Computed values

Mg₂HfPb (space group #123), +6.75% [100]/[001] shear strain / MS2 / DOS within ~0.2 eV of EF: 0.462 states/eV per atom / average electron speed at the Fermi level: 5.811 10⁵ m/s / E_strain: 15.64 meV per atom / shear stress: 3.487 GPa
Mn₃Sn (space group #223), using the V₃Sn cell parameters / WC / DOS within ~0.2 eV of EF: 1.311 states/eV per atom / degree of spin polarisation around EF: -34.69 % / maximum site-projected spin moment: 3.211 Bohr magnetons [experiment: unstrained Mn3Sn (P63/mmc): ordered moment = 2.54 μB (single crystal, for Mn, single-crystal neutron diffraction at 300 K)]
AuIn (space group Pnma), +3.6% uniaxial strain along [100], other dimensions held / rev-vdW-DF2 / DOS within ~0.2 eV of EF: 0.322 states/eV per atom
Ni₃Cu₅ (space group #99), +2% uniaxial deformation along [110], cell otherwise fixed / v2-sregTM / DOS within ~0.2 eV of EF: 0.909 states/eV per atom
LaBi₂ (space group #65) / SG4 / DOS within ~0.2 eV of EF: 0.527 states/eV per atom
Co₅PdMn₂ (space group #160) / DFT-PBEsol / DOS within ~0.2 eV of EF: 1.193 states/eV per atom / degree of spin polarisation around EF: -43.65 % / maximum site-projected spin moment: 1.701 Bohr magnetons
Fe₃Sn₂ (space group #166), at 3 gigapascals / DFT-PBEsol / DOS within ~0.2 eV of EF: 0.621 states/eV per atom / degree of spin polarisation around EF: 4.79 % / maximum site-projected spin moment: 2.027 Bohr magnetons [experiment: Fe3Sn2 (rhombohedral, R-3m) at ambient pressure: ordered moment = 2.02 μB (for Fe, 4.2 K)]
Ag₅Li₃ (space group #123), biaxially strained by +1% in the (110) plane / DFT-PBEsol / DOS within ~0.2 eV of EF: 0.335 states/eV per atom / E_strain: 0.447 meV per atom / mean biaxial stress (tension positive): 0.489 GPa